Within PBEsol, zinc germanium nitride (ZnGeN2) [#166] (-1% biaxial strain parallel to (0001)) is found to have a volume per atom of 9.3 Å³/atom. Measurements on unstrained ZnGeN2 (Pna21) find a volume of 11.40 Å³/atom (diffraction).
zinc telluride (ZnTe) was studied in TASK, where its theoretical bandgap equals 2.71 eV. Measurements on it find a band gap of 2.26 eV (298 K).
FeSi-type PdAl was studied in PET-OMAD-S (machine-learned potential), where its longitudinal sound velocity vl (polycrystalline) equals 5.544 km/s, its speed of sound (shear waves, polycrystal) equals 2.920 km/s and its Debye temperature ΘD from the average sound velocity equals 401.1 K.
zinc(II) oxide (ZnO) (-1% biaxial strain parallel to (0001)) was studied in AM05, where its volume per atom equals 11.8 Å³/atom. Experimentally, unstrained ZnO (P63mc) has a volume of 11.90 Å³/atom (293 K, diffraction).
Mg3BiAs [#12] was studied in PBEsol, where its Voigt–Reuss–Hill shear modulus equals 18.53 GPa, its VRH Young's modulus equals 48.90 GPa, its frequency of the highest optical mode at Γ in the computed cell equals 299.3 cm-1, its VRH Poisson's ratio equals 0.320, its longitudinal sound velocity vl (polycrystalline) equals 3.792 km/s and its speed of sound (shear waves, polycrystal) equals 1.953 km/s.
hexagonal lanthanum(III) chloride was studied in RPBE, where its volume per atom equals 28.8 Å³/atom.
trinickel silicide (Ni3Si) [#221] (+1.6% [111] uniaxial strain) was studied in PET-MAD-S 1.6 (machine-learned potential), where its lowest zone-center optical phonon frequency (negative if imaginary) equals 198.4 cm-1.
zinc-blende silicon carbide (ε_biax = +3% in the (110) plane, all other strains zero) was studied in revPBE+D3, where its average electron effective mass equals 0.31 m₀. Experimentally, unstrained SiC (zincblende, F-43m) has an electron mass of 0.31 m_e.
Hf2CN [P4/mmm] was studied in PBEsol, where its theoretical bandgap equals 0.00 eV.
Within PBEsol, In2GaAlSb4 [#111] is found to have an elastic stiffness c44 of 30.40 GPa, a VRH Poisson's ratio of 0.282, a theoretical Vickers hardness (Hv, empirical model) of 3.569 GPa, a longitudinal sound velocity vl (polycrystalline) of 3.823 km/s, a speed of sound (shear waves, polycrystal) of 2.106 km/s and a Debye temperature ΘD from the average sound velocity of 220.8 K.
RbLuS2 [#166] (fixed RbLaS2 cell) was studied in optB88-vdW, where its theoretical bandgap equals 2.51 eV. Experiment gives RbLuS2 (R-3m) a band gap of 4.0 eV (doped, band edge in photoluminescence excitation).
Within PBEsol, TaGa3 [I4/mmm] (-1.2% biaxial strain in the (001) plane) is found to have a phonon-limited basal-plane resistivity at 300 K of 24.21 micro-ohm cm, a phonon-limited electrical resistivity ρc at 300 K of 25.28 micro-ohm cm, an electron-phonon coupling constant λ of 0.171 and a mean free path of electrons at 300 K of 19.36 nm.
Within LDA, gamma-titanium aluminide is found to have a D(E) averaged from about 0.2 eV below to about 0.2 eV above EF of 0.892 states/eV per atom and a mean Fermi velocity ⟨vF⟩ of 3.739 10⁵ m/s.
Within PBEsol, CaAlSiH [#156] (-2% biaxial strain parallel to (0001)) is found to have a volume per atom of 16.4 Å³/atom.
Within PET-OMat-S (machine-learned potential), AlMoC2 [#187] is found to have an E_form of 0.22 eV atom⁻¹.
alpha-germanium monotelluride (-2% biaxial strain parallel to (0001)) was studied in PBE0@PBE, where its theoretical bandgap equals 1.08 eV. When unstrained GeTe (R3m) is measured, the optical gap is 0.8 eV (crystalline, approximate absorption edge, probably Burstein-shifted above the true gap).